1. AlB3Sb2As2 in Cm: PBEsol formation energy 0.28 eV per atom
2. ScRuNiSn in F-43m: MS2 formation energy -0.51 eV per atom
3. Y2Cu2In in Immm: PBEsol lowest optical phonon at the zone centre (negative if imaginary) 100.0 cm⁻¹, electron-phonon coupling constant λ 0.488, electrons' mean free path at 300 K 3.950 nm
4. BaPd$_{2}$Ga in R-3m: PBEsol lowest optical phonon at the zone centre (negative if imaginary) 56.34 cm⁻¹, resistivity from phonons at 300 K (in the basal plane) 20.22 μΩ cm, resistivity from phonons at 300 K (along c) 85.67 μΩ cm, electron-phonon coupling constant λ 0.505, electrons' mean free path at 300 K 5.792 nm
5. MgZnSe$_{2}$ in P3m1: WC lowest optical phonon at the zone centre (negative if imaginary) 50.08 cm⁻¹
6. PdAg$_{3}$Zn$_{4}$ in P4/mmm: HSE06 (remark: without LO-TO splitting) highest zone-center phonon frequency 176 cm⁻¹
7. Cd$_{2}$Hg$_{3}$Zn$_{3}$S$_{8}$ in P3m1: PBEsol (remark: doubtful: the gap is so narrow that the bands may be inverted) mean electron effective mass 0.07 electron masses
8. Hg$_{3}$Zn$_{2}$Se$_{5}$ in Imm2: PBEsol bulk modulus 56 GPa
9. ε-InSe in P-6m2: PET-OMAD-S+D3(BJ) (machine-learned potential) mean lattice thermal conductivity at 300 K 5.662 W/(m K), lattice thermal conductivity across the c axis at 300 K 7.695 W/(m K), lattice thermal conductivity along the c axis at 300 K 1.597 W/(m K), mean lattice thermal conductivity at 300 K with a single isotope of each element 5.761 W/(m K) [measured: InSe (R3m): thermal conductivity 0.76 W/(m K) (along c, 295 K, time-domain thermoreflectance); InSe (γ, R3m): thermal conductivity 10.42 W/(m K) (in the basal plane), thermal conductivity 8.5 W/(m K) (in the basal plane)]
10. In$_{2}$Al$_{5}$As$_{4}$Sb$_{3}$ in R3m, fixed Ga$_{2}$Al$_{5}$As$_{4}$Sb$_{3}$ cell: r²SCAN mean distance to the nearest neighbour 2.488 Å, mean distance from the In site to its 4 nearest neighbours 2.657 Å
11. Hg$_{2}$SSe in P-4m2: HSE06 volume 27.8 Å³ per atom
12. ZrPdAl in P63/mmc: WC density of states within about 0.2 eV of the Fermi level 0.483 states/eV per atom
13. HfPdNiGa in F-43m: PBEsol formation energy -0.64 eV per atom
14. WAl$_{2}$Cu in P4/mmm: HSE06 (remark: doubtful) mean Fermi velocity 8.024 10⁵ m/s
15. gamma-Mg$_{2}$GeO$_{4}$, [001] axis strained by +3%, remaining dimensions unchanged: BLYP calculated smallest direct gap 2.785 eV [measured: Mg2GeO4 (spinel, Fd-3m): optical gap 5.1 eV (film, spectroscopic ellipsometry)]
16. VS$_{2}$ in Pa-3: HSE06 net magnetic moment 1.00 μB per atom
17. InSbSnS in R3m: HSE06 (remark: doubtful: it includes the strain energy of another functional's geometry) formation energy -0.22 eV per atom
18. Ti2TaSi3 in P2/m: HSE12+SOC density of states within about 0.2 eV of the Fermi level 0.468 states/eV per atom
19. AgIn$_{3}$As$_{2}$Se$_{2}$ in P-4m2: r2SCAN+SOC volume 28.3 Å³ per atom
20. CaAg$_{5}$ in F-43m: PBEsol Drude plasma energy (mean over directions) 5.474 eV, resistivity times mean free path, ρλ (mean over directions) 13.34 10⁻¹⁶ Ω m², Poisson's ratio (Hill average) 0.366, longitudinal speed of sound in a polycrystal 3.765 km/s, transverse speed of sound in a polycrystal 1.728 km/s, elastic Debye temperature 216.4 K
21. HfTaW2Si2 in Fmm2: HSE06 formation energy -0.38 eV per atom
22. Ba$_{3}$HfZr$_{2}$O$_{9}$ in P-3m1, sheared by +3.38% between the [0001] and [11-20] axes: G0W0+BSE refractive index at 589 nm with excitons 2.200
23. Ba2CoAgC in P4/mmm: HISS density of states within about 0.4 eV of the Fermi level 0.465 states/eV per atom
24. Ta$_{2}$AgCu$_{5}$ in P4/mmm: r²SCAN formation energy 0.18 eV per atom
25. AuCu$_{5}$Ga$_{2}$ in I4/mmm: optPBE-vdW density of states within about 0.2 eV of the Fermi level 0.318 states/eV per atom
26. ZrSn2Se6 in C2/m: rVV10 lowest optical phonon at the zone centre (negative if imaginary) 20.24 cm⁻¹
27. CaBiS2Br in C2/m: PET-MAD-S 1.6+D3(BJ) (machine-learned potential) formation energy -1.54 eV per atom
28. Zn$_{6}$S$_{2}$Te$_{3}$Se in P1: r²SCAN hole mass (harmonic mean over directions) 0.324 m_e, highest zone-centre vibration of the computed cell 300.0 cm⁻¹, energy of mixing from Zn3SSe2 and Zn3STe2 in the Cc structure 7.964 meV/atom
29. Ti2Mo2C3 in C2/m: PET-OMat-S (machine-learned potential) volume 11.4 Å³ per atom
30. Ba$_{3}$Hf$_{2}$SnO$_{9}$ in P-3m1: PBEsol mean electron effective mass 0.72 electron masses
31. orthorhombic NaBF$_{4}$, external pressure of 1.5 GPa: PET-OMat-S (machine-learned potential) volume 11.9 Å³ per atom [measured: NaBF4 (Cmcm) at ambient pressure: volume 12.11 Å³/atom (diffraction)]
32. hexagonal MnCoGe in P63/mmc, +3% uniaxial strain along [11-20], other dimensions held: PBEsol (remark: without LO-TO splitting) highest zone-center phonon frequency 283 cm⁻¹